cubic HgF$_2$ by HSE06, corrected for spin-orbit coupling -> calculated E$_g$^dir 2.48 eV
chalcopyrite ZnSiAs2 in I-42d by revPBE+D3 -> lattice parameter a 5.562 Å, cell length c 10.822 Å; vs expt.: a = 5.61, c = 10.88 Å (chalcopyrite, 298 K)
Cd3 Cs2 Te4 in Ibam by HSE06 -> V/N 39.7 Å3/atom; vs expt.: volume 37.08 Å³/atom (diffraction)
chalcopyrite ZnSnP$_2$ in I$\bar{4}$2d by PBEsol -> lattice parameter a 5.621 Å, cell length c 11.281 Å; vs expt.: a = 5.65, c = 11.3 Å (chalcopyrite, 298 K)
B1 RbCl by LAK -> V/N 35.1 Å3/atom; vs expt.: volume 35.63 Å³/atom (diffraction)
Ba2ZnSi2O7 in C2/c by r2SCAN0 -> static dielectric constant ε$_0$ 8.6; vs expt.: static permittivity 8.09 (polycrystal, microwave measurement at 12.5 GHz)
monoclinic CuF$_2$ in P2$_1$/c by rVV10 -> V/N 12.0 Å3/atom; vs expt.: volume 11.45 Å³/atom (diffraction)
rock-salt SrO, crystal structure from r2SCAN with D4 dispersion by r2SCAN (remark: of the electrons alone, at long wavelengths) -> n 1.88, birefringence δ 0.000; vs expt.: refractive index 1.802 (extrapolated to infinite wavelength)
trirutile ZnTa$_2$O$_6$ by r2SCAN+rVV10, corrected for spin-orbit coupling -> E$_{form}$ -2.83 eV/atom
A15 V$_3$Sn in Pm$\bar{3}$n by MACE-MPA-0 (a learned potential that was trained on PBE), at its own relaxed structure and not DFT's -> V/N 15.3 Å3/atom; vs expt.: volume 15.35 Å³/atom (diffraction)
forsterite (Mg2SiO4) in Pnma by PBE -> E$_{form}$ -2.80 eV/atom; vs expt.: formation enthalpy -2177 kJ/mol (298 K, Kubaschewski's thermochemical tables)
Zr5Sn3 in P63/mcm by r2SCAN+D4 -> V/N 22.6 Å3/atom
Er$_2$CdS$_4$ spinel, at the r²SCAN equilibrium geometry by G0W0@r2SCAN (remark: 4f levels left out) -> calculated electronic band gap 2.71 eV; vs expt.: optical gap 1.8 eV (spinel, approximate, optical absorption)
P1 S4 Tl3 in Pnma, based on the r²SCAN-rVV10 crystal structure by HSE06 -> calculated electronic band gap 2.64 eV; vs expt.: band gap 2.2 eV (from P K emission and absorption edges, error 0.3 eV, X-ray emission and absorption)
RbClO3 in R3m by r2SCANh -> calculated electronic band gap 6.66 eV
Ba1 O9 Ti4 in Pmmn by revPBE+D3 -> static dielectric constant ε$_0$ 55.6; vs expt.: static permittivity 40 (ceramic, 298 K)
pyrite FeS$_2$ by r2SCAN0 -> magnetic moment per atom 0.00 μB/atom
blue vitriol (CuSO$_4$·5H$_2$O) by r2SCAN+U+rVV10 -> V/N 8.3 Å3/atom; vs expt.: volume 8.55 Å³/atom (295 K, diffraction)
BeBr2 in Ibam by OFR2 -> lattice parameter a 5.567 Å, b lattice parameter 10.424 Å, cell length c 5.525 Å; vs expt.: a = 5.569, b = 10.405, c = 5.543 Å (diffraction, on the paper's own axes)
SiB6 in Pm-3m by LAK (remark: from a calculation that gave no moduli) -> C11 413 GPa, C12 14.8 GPa, C13 14.8 GPa, C33 413 GPa, C44 -19.6 GPa, C66 -19.6 GPa
CdFe$_2$O$_4$ spinel ferrite by AM05 -> lattice parameter a 8.654 Å; vs expt.: a = 8.73 Å (spinel, 293 K)
Ag2 Rb1 S4 Sb1 in P3$_2$21 by PBEsol -> E$_{form}$ -0.38 eV/atom
ErPdBi in F-43m by optB86b-vdW -> V/N 24.3 Å3/atom
Fe2 Ge3 in P$\bar{4}$c2 by r2SCAN+rVV10 -> V/N 13.8 Å3/atom